First-principles data

- AgCaS3Y (001) surface in P2_1/m, no. 11, slab thickness = 8.8 Å: HSE06 computed VBM–CBM gap 2.28 eV
- AlAs2In3Sb2 in Amm2, no. 38: r2SCAN computed VBM–CBM gap 0.19 eV
- CaLa2Zn3 in P4/mmm: HSE03 computed VBM–CBM gap 0.00 eV
- Hf2PdP2 in P63/mmc, (11-20) surface, 7.8 Å film: r2SCAN+SOC computed VBM–CBM gap 0.00 eV
- VWAl in P3m1, (11-20) surface, 4.3 Å film: PBEsol computed VBM–CBM gap 0.00 eV
- Cu4Ni4Pt (100) surface in I4/mmm, no. 139, slab thickness = 11.4 Å: PBEsol computed VBM–CBM gap 0.00 eV
- Bi2S3Sb2Te3 in P2/m, no. 10, 2D sheet, 1L: HSE06+D3 computed VBM–CBM gap 0.52 eV
- O6PtSrW (11-20) surface in P312, no. 149, slab thickness = 5.2 Å: HSE06 (remark: doubtful: a missing or small moment may come from starting with too little spin, or none) computed VBM–CBM gap 1.56 eV
- LiCaAs in P4/nmm, (001) surface, 13.7 Å film: HSE06 computed VBM–CBM gap 1.49 eV
- CuPd2Sn4 (10-11) surface in R-3m, no. 166, slab thickness = 7.4 Å: r2SCAN computed VBM–CBM gap 0.00 eV
- MgHfAs2, (11-20) film, about 8 Å thick (on the ordered crystal's own axes), with Sb for the outermost As: HSE06 computed VBM–CBM gap 0.00 eV
- AuCuIn (001) surface in I4/mmm, no. 139, slab thickness = 6.8 Å: PBEsol computed VBM–CBM gap 0.00 eV
- Co4Mn (110) surface in I4/m, no. 87, slab thickness = 3.9 Å: HSE12 computed VBM–CBM gap 0.00 eV
- strontium telluride (SrTe) in P6_3/mmc, no. 194: evGW0@PBEsol computed VBM–CBM gap 3.04 eV [expt.: SrTe (Fm-3m): smallest direct gap = 3.6 eV (optical spectroscopy)]
- ordered In0.5Al0.5Sb (100) surface in P-4m2, no. 115, slab thickness = 15.7 Å: r2SCAN computed VBM–CBM gap 0.81 eV
- AgBaO6SbSr in I-4, no. 82: DD-r2SCANH computed VBM–CBM gap 2.10 eV
- BrHORb2 in P2_1/m, no. 11: LDA computed VBM–CBM gap 3.06 eV
- NbTa5W3 in Imm2: WC computed VBM–CBM gap 0.00 eV
- YTi2Co2 in I4/mmm, (100) surface, 4.1 Å film: HSE06 computed VBM–CBM gap 0.00 eV
- selenium dioxide (SeO2) in Pmc2_1, no. 26: evGW@r2SCAN computed VBM–CBM gap 6.47 eV
- Cd5HgTe6 (100) surface in C2, no. 5, slab thickness = 6.9 Å: PBEsol computed VBM–CBM gap 1.34 eV
- Au2CuSn3 in Cmcm: HSE06 computed VBM–CBM gap 0.00 eV
- Y3Ir in Pnma: TM computed VBM–CBM gap 0.00 eV [expt.: band gap = 0 eV (metallic, no gap)]
- TaPt2, (001) film, about 8 Å thick ({11-20} on the underlying hexagonal axes): HSE03 computed VBM–CBM gap 0.00 eV